First-principles data

According to PBEsol, FeSc2 in #139 (compare: elements) has a volume in PBEsol of 18.11 Å³ per atom, a formation energy in PBEsol of -0.142 eV per atom and a largest moment on an atom in PBEsol of 0.00 μB. At the PBEsol level, Na6Ag7 in R-3m (compare: mixture) shows a volume in PBEsol of 21.37 Å³ per atom and a formation energy in PBEsol of -0.029 eV per atom. According to PBEsol, InNi2Ti in #225 (compare: mixture) has a volume in PBEsol of 13.75 Å³ per atom and a formation energy in PBEsol of -0.381 eV per atom. When it is measured, the formation enthalpy is -114 kJ/mol (by high-temperature direct reaction calorimetry). According to PBEsol, AuLa2Rh2 in #65 (compare: elements) has a volume in PBEsol of 22.14 Å³ per atom and a formation energy in PBEsol of -0.688 eV per atom. At the PBEsol level, Hf2N3Y in #164 (compare: mixture) shows a volume in PBEsol of 12.19 Å³ per atom and a formation energy in PBEsol of -1.909 eV per atom. According to PBEsol, Be5NbRh6 in #71 (compare: mixture) has a volume in PBEsol of 11.45 Å³ per atom and a formation energy in PBEsol of -0.614 eV per atom. At the PBEsol level, AuNb in #67 (compare: elements) shows a volume in PBEsol of 17.16 Å³ per atom and a formation energy in PBEsol of -0.140 eV per atom. At the PBEsol level, Ca2LiSi2 in #12 (compare: mixture) shows a volume in PBEsol of 21.71 Å³ per atom and a formation energy in PBEsol of -0.459 eV per atom.